Computed values

kochkarite (Bi4PbTe7) (+1.6% uniaxial strain along [11-20]) was studied in PBE+D3(BJ), where its mean atomic volume equals 33.8 Å3/atom. Within PET-OMat-S (machine-learned potential), NaLi7O4 in P-43m is found to have a mean atomic volume of 9.1 Å3/atom. Li2SO4 in Fddd was studied in DFT (r2SCAN), where its mean atomic volume equals 10.0 Å3/atom. Experimentally, Li2SO4 (P21/c) has a volume of 11.70 Å³/atom (diffraction). Within MACE-MPA-0 (machine-learned potential), AlFeBi2O6 in R3 (+2% uniaxial strain along [0001]) is found to have a mean atomic volume of 12.6 Å3/atom.